Calculated properties

| compound | symmetry | case | functional | remark | average volume per atom [Å³ per atom] | measured |
|---|---|---|---|---|---|---|
| Sr$_3$GeO$_4$ | Amm2 | - | PBEsol | - | 16.0 | - |
| CaCuGe | P6$_3$/mmc | - | GAM | doubtful: it relaxed to a cell whose proportions differ from the given one's by over 8% | 20.4 | CaCuGe (Pna21): volume = 19.46 Å³/atom (diffraction) |
| CaPd$_2$SiAs | I4mm | - | TM | - | 17.6 | - |
| GeSiC2 | P-6m2 | +1.5% uniaxial strain along [1-100] | rev-vdW-DF2 | - | 15.2 | - |
| HfSe2 | Pnma | - | HSE06 | - | 20.7 | - |
| Cd$_3$Zn$_3$Se$_5$Te | P3m1 | - | PBEsol | - | 26.1 | - |
| BaLa$_2$O$_2$ | I4/mmm | - | BLYP | doubtful: it relaxed to a cell whose proportions differ from the given one's by over 8% | 34.5 | - |
| half-Heusler NaMgP | F-43m | - | PET-OMat-S (machine-learned potential) | - | 21.5 | - |
| TiIrPt$_2$ | P4/mmm | - | HSE06 | - | 14.6 | - |
| BaCa$_3$CdTe$_5$ | Cm | - | PBEsol | - | 32.4 | - |
| TaMo | Imma | - | r²SCAN | - | 16.7 | - |
| Ba$_2$SrMoO$_6$ | Fm$\bar{3}$m | - | PET-MAD-S 1.6+D3(BJ) (machine-learned potential) | - | 15.7 | - |
| Ba$_2$Cu$_3$S$_5$ | Cmmm | ε$_{biax}$ = +2% in the (001) plane | N12 | - | 23.9 | - |
| Nb$_5$W | C2/m | - | r²SCAN | - | 17.6 | - |
| TiNBr | R$\bar{3}$m | - | HSE06+D3(BJ) | - | 15.4 | TiNBr (Pmmn): volume = 18.26 Å³/atom (diffraction) |
| In2Ga5P7 | I-4m2 | - | PET-OMAD-S (machine-learned potential) | - | 21.5 | - |